HSE06 gives titanium digermanide (No. 139) (cell parameters taken from MoGe₂) a lowest zone-center optical phonon frequency (negative if imaginary) of 151.4 cm⁻¹.

r2SCAN predicts that β-gallium(III) selenide (+0.8% isotropic strain within the (001) plane) has a lowest zone-center optical phonon frequency (negative if imaginary) of 55.40 cm⁻¹, a mean high-frequency relative permittivity of 6.889 and a long-wavelength index of refraction (isotropic average) of 2.625. In the lab, unstrained Ga2Se3 (F-43m) shows a refractive index of 2.7 (Wemple-DiDomenico fit to the index from reflectance below the gap). In the lab, unstrained Ga2Se3 (phase not stated) shows an electronic permittivity of 8.9.

r2SCAN+D3(BJ) predicts that Mg₂GaPN₄ (No. 31) has a lowest zone-center optical phonon frequency (negative if imaginary) of 155.7 cm⁻¹, a mean high-frequency relative permittivity of 4.338 and a long-wavelength index of refraction (isotropic average) of 2.083.

r2SCAN gives MgCd5S6 (Cm) (-3.6% biaxial strain in the (010) plane, other dimensions held) a lowest zone-center optical phonon frequency (negative if imaginary) of 32.45 cm⁻¹, a mean high-frequency relative permittivity of 5.121 and a long-wavelength index of refraction (isotropic average) of 2.263.

r2SCAN predicts that Hf2NiSn3 (R-3m) (on the lattice of Hf2NiAl3) has a lowest zone-center optical phonon frequency (negative if imaginary) of -42.62 cm⁻¹.

HSEsol predicts that Cu₃AgCl₄ (No. 121) (-0.8% isotropic strain within the (001) plane) has a lowest zone-center optical phonon frequency (negative if imaginary) of 32.12 cm⁻¹.

r2SCAN predicts that D019 WCo₃ ((0001) plane strained biaxially by -3%, remaining dimensions unchanged) has a lowest zone-center optical phonon frequency (negative if imaginary) of 115.0 cm⁻¹.

HSE06 predicts that Pb₄SSe₂Te (No. 160) (external pressure of 2 GPa) has a lowest zone-center optical phonon frequency (negative if imaginary) of 36.70 cm⁻¹.

PBEsol gives B2 NiMn (under uniaxial strain of +4.5% in the [001] direction, other dimensions fixed) a lowest zone-center optical phonon frequency (negative if imaginary) of 234.0 cm⁻¹.

LDA gives L12 MnPt₃ a lowest zone-center optical phonon frequency (negative if imaginary) of 125.6 cm⁻¹.

r2SCAN+rVV10 gives Na2MoBr6 (R-3) (-1.5% uniaxial strain along [11-20]) a lowest zone-center optical phonon frequency (negative if imaginary) of 31.14 cm⁻¹.

AIREBO (force field) predicts that carbon (No. 227) (sheared by +2.25% between the [001] and [110] axes) has a lowest zone-center optical phonon frequency (negative if imaginary) of 1604 cm⁻¹.

HSE06 predicts that RhGeO4 (Cmmm) (+2% uniaxial strain along [010], other dimensions held) has a lowest zone-center optical phonon frequency (negative if imaginary) of 160.8 cm⁻¹.

PET-OMat-S (machine-learned potential) predicts that Ba₂SrRuO₆ (No. 87) (-1.5% isotropic strain within the (001) plane) (remark: not the ground state) has a lowest zone-center optical phonon frequency (negative if imaginary) of 62.07 cm⁻¹.

LDA predicts that SrCa₂SSe₂ (No. 71) (-1.2% isotropic strain within the (001) plane) has a lowest zone-center optical phonon frequency (negative if imaginary) of 109.4 cm⁻¹.

r2SCAN gives BaSe₂S (No. 113) (-2% [100] uniaxial strain) a lowest zone-center optical phonon frequency (negative if imaginary) of 64.13 cm⁻¹.